Simulation summary

Crystal & Symmetry & Functional & Computed minimum direct energy gap [eV] & measured \\
\hline
calcium pyrovanadate & P-1 & HSE06 & 4.59 & band gap = 2.67 eV (powder, UV-visible absorption edge) \\